| formula | space group | case | method | result | lab value |
|---|---|---|---|---|---|
| SnPbSSe | P3m1, #156 | arsenic on the selenium site (As_{Se}), 1 in every 9 substituted | rev-vdW-DF2 | a-axis length 4.096 Å; c-axis lattice parameter 7.585 Å; mean dopant-site bond length (CN = 3) 2.812 Å; relative change in mean atomic volume -1.549 % | - |
| Nb2CSn MAX phase | P63/mmc, #194 | phosphorus on the carbon site (P_{C}), 1 in every 8 substituted | PBEsol | a-axis length 3.276 Å; c-axis lattice parameter 13.70 Å; mean dopant-site bond length (CN = 6) 2.360 Å; relative change in mean atomic volume 2.401 % | - |
| NbTa2Hf2C5 | Cm, #8 | - | r2SCAN | a-axis length 5.554 Å; lattice parameter b 3.206 Å; c-axis lattice parameter 13.21 Å | - |
| AgRb2Sb | Cmcm, #63 | magnesium on the silver site (Mg_{Ag}), 25% Mg doping | PBEsol | a-axis length 10.97 Å; lattice parameter b 8.570 Å; c-axis lattice parameter 6.321 Å; mean dopant-site bond length (CN = 2) 2.744 Å; relative change in mean atomic volume 1.521 % | - |
| SrCl2 (strontium chloride) | Pnnm, #58 | bromine on the chlorine site (Br_{Cl}), 1 in every 16 substituted | PBEsol | a-axis length 6.661 Å; lattice parameter b 6.664 Å; c-axis lattice parameter 4.458 Å; mean dopant-site bond length (CN = 3) 3.006 Å; relative change in mean atomic volume 1.184 % | - |
| GaTlZnO4 | R3m, #160 | iron on the zinc site (Fe_{Zn}), 1 in every 4 substituted | PBEsol | a-axis length 3.401 Å; c-axis lattice parameter 25.93 Å; mean dopant-site bond length (CN = 4) 1.945 Å; relative change in mean atomic volume 0.802 % | - |
| InTe (indium monotelluride) | I4/mcm, #140 | phosphorus on the tellurium site (P_{Te}), doped at 1 in 16, biaxially strained by +1% in the (001) plane | PBEsol | a-axis length 8.416 Å; c-axis lattice parameter 6.946 Å; mean dopant-site bond length (CN = 2) 2.574 Å; relative change in mean atomic volume -0.739 % | - |
| C15 Zn2Hf | Fd-3m, #227 | - | r2SCAN | a-axis length 7.275 Å | a = 7.32 Å (diffraction) |
| Si3C2Ge | P21, #4 | - | PBE | a-axis length 3.237 Å; lattice parameter b 5.580 Å; c-axis lattice parameter 9.030 Å | - |
| perovskite BaZrS3 | Pnma | - | r2SCAN | a-axis length 7.129 Å; lattice parameter b 10.03 Å; c-axis lattice parameter 7.035 Å; ρ 4.289 g/cm^3; average nearest-neighbour interatomic distance 2.672 Å; closest atom–atom distance 2.546 Å | a = 7.056, b = 9.962, c = 6.996 Å (distorted perovskite (GdFeO3 type), single crystal, 100 K, Pnma setting, single-crystal X-ray diffraction, on the paper's own axes) |
| Ge3N4 (germanium nitride) | I-43d, #220 | carbon on the nitrogen site (C_{N}), 1 in every 16 substituted | PBEsol | a-axis length 6.832 Å; mean dopant-site bond length (CN = 3) 1.900 Å; relative change in mean atomic volume 1.048 % | - |
| MoWSi4 | P4/mmm, #123 | niobium on the tungsten site (Nb_{W}), 1 in every 4 substituted | PBE | a-axis length 3.229 Å; c-axis lattice parameter 7.917 Å; mean dopant-site bond length (CN = 10) 2.648 Å; relative change in mean atomic volume 0.918 % | - |